Simulation summary

η-Hf3N2 (space group R-3m) / RPA@r2SCAN / formation energy -1.50 eV per atom
HfSnS2Te2 (space group P3m1) / rVV10 / volume 27.4 Å³ per atom
Ta10PdPt (space group C2/m) / HSE / calculated band gap 0.00 eV
Au2K2RbCsSb2 (space group Pm) / MACE-MPA-0 (machine-learned potential) / transverse speed of sound in a polycrystal 1.179 km/s / elastic Debye temperature 116.8 K
1T-PdSe2, under an applied pressure of 4 GPa / r2SCAN+rVV10 / density of states within about 0.2 eV of the Fermi level 0.387 states/eV per atom / mean Fermi velocity 5.868 10⁵ m/s
Cu2As (copper arsenide) (space group P4/nmm) / GGA-PBEsol / density of states within about 0.2 eV of the Fermi level 0.348 states/eV per atom
alpha-HgS, [0001] axis strained by +1.5%, remaining dimensions unchanged / HSE06+D3(BJ) / calculated band gap 2.32 eV [measured: unstrained HgS (cinnabar (alpha), P3121): band gap = 2.1 eV (direct)]
CuO (copper oxide) (space group P42/mmc), uniaxially strained by -1.6% along [100] / PET-MAD-S 1.6 (machine-learned potential) (remark: without LO-TO splitting) / highest zone-center phonon frequency 543 cm⁻¹ [measured: unstrained CuO (monoclinic tenorite, C2/c): highest zone-centre phonon = 633.5 cm⁻¹ (powder, in situ Raman)]
Zr4C2SSe (space group P-6m2) / MACE-MPA-0 (machine-learned potential) / elastic constant C44 103.0 GPa / Poisson's ratio (Hill average) 0.246 / longitudinal speed of sound in a polycrystal 6.747 km/s / transverse speed of sound in a polycrystal 3.917 km/s / elastic Debye temperature 513.0 K
intermetallic Mg3Y6Al2In (space group Immm), strained +3% in shear between [010] and [001] / PET-OMAD-S (machine-learned potential) (remark: without LO-TO splitting) / highest zone-center phonon frequency 247 cm⁻¹
TiPd2Sb (titanium palladium antimonide) (space group P4/mmm) / LDA / density of states within about 0.2 eV of the Fermi level 0.641 states/eV per atom / mean Fermi velocity 3.074 10⁵ m/s
thortveitite-type In2Ge2O7 (space group C2/m), +1% (001) biaxial strain / GAM / energy relative to the unstrained cell 1.232 meV/atom / mean in-plane stress, positive in tension 1.705 GPa
La4Ti3O12 (lanthanum titanium oxide) (space group R-3), +1.2% (11-20) biaxial strain / HSE / calculated smallest direct gap 4.566 eV [measured: La4Ti3O12 (R-3): optical gap = 3.9 eV (at an unstated temperature, from a diffuse-reflectance Tauc plot, on a powder)]
intermetallic V6PtMg (space group Pm-3) / r²SCAN / volume 14.0 Å³ per atom
V6WO12 (vanadium tungsten oxide) (space group R-3) / PBEsol+DMFT / calculated band gap 1.24 eV
intermetallic Nb2MoZn (space group P4/mmm) / MACE-MPA-0 (machine-learned potential) / volume 16.5 Å³ per atom